First-principles data

Crystal; Symmetry; Functional; Result; measured
MoSi2-type Hf2Cu; I4/mmm; PBEsol; "density of electronic states g(E) within roughly 0.2 eV on either side of the Fermi level 0.504 states/eV per atom; average Fermi velocity 3.793 10⁵ m/s"; -
matlockite-type BaFCl; P4/nmm; PET-MAD-S 1.6 (machine-learned potential); cell volume per atom 23.5 Å3/atom; volume 23.25 Å³/atom (diffraction)
Cd5Ga3; Pmmm; PBEsol; "mass density 7.986 g/cm^3; avg. NN distance r_NN 2.981 Å; lattice parameter a 3.178 Å; lattice constant b 4.178 Å; unit-cell parameter c 12.08 Å; ⟨d⟩ from the Cd site to its 12 NNs 3.057 Å"; -
HgBe4SSe4; Imm2; PBEsol; compression modulus 75 GPa; -